DFT results

Crystal & Symmetry & Theory & Cell volume per atom [Å³/atom] & experimental value \\
\hline
Cu2ZnZr & Fm-3m & rSCAN & 15 & volume = 14.75 Å³/atom (diffraction) \\